{"formula": "Ga4Al2As3Bi3", "sg": "P3m1", "xc": "DFT (PBEsol)", "elastic constant C44 [GPa]": 23.61, "ν (Hill average)": 0.293, "speed of sound (longitudinal, polycrystalline) [km/s]": 3.767, "polycrystalline transverse sound velocity [km/s]": 2.039, "Debye temperature from elastic constants [K]": 225.5}
{"formula": "NbTaTe8VW", "sg": "Cm, #8", "case": "under biaxial strain of +3% in the (100) plane", "xc": "HSE06 hybrid DFT", "remark": "doubtful", "net spin moment [μB/atom]": 0.2}
{"formula": "CoNiCu", "sg": "P3m1", "case": "at 4 GPa", "xc": "DFT-LDA", "V/N [Å³ per atom]": 10}
{"formula": "Co2Hf3Mn", "sg": "P-3m1, #164", "xc": "r2SCAN meta-GGA", "remark": "doubtful: it includes the strain energy of another functional's geometry", "heat of formation [eV/atom]": -0.3}
{"formula": "BBe2F2KO3", "sg": "R-3c, #167", "case": "under +6.75% shear between [11-20] and [0001]", "xc": "HSE03", "calculated minimum vertical band gap [eV]": 7.856, "experiment": "unstrained BBe2F2KO3 (R32): optical gap 8.43 eV (UV absorption edge)"}
{"formula": "AsGa3In2P4", "sg": "Cm, #8", "case": "P = 2 GPa", "xc": "DFT (PBEsol)", "effective mass of electrons [m0]": 0.08}
{"formula": "Lu2O", "sg": "P-3m1, #164", "xc": "r2SCAN meta-GGA", "average DOS within approximately ±0.2 eV of the Fermi level [states/eV per atom]": 0.921, "average electron speed at the Fermi level [10⁵ m/s]": 3.290, "Hill-averaged shear modulus GH [GPa]": 56.40, "E_Hill [GPa]": 142.2, "elastic constant C11 [GPa]": 178.9, "elastic constant C12 [GPa]": 50.91}
{"formula": "CuFePd2", "sg": "I4/mmm, #139", "case": "ferromagnetic alignment", "xc": "HSE06 hybrid DFT", "calculated VBM–CBM gap [eV]": 0.0}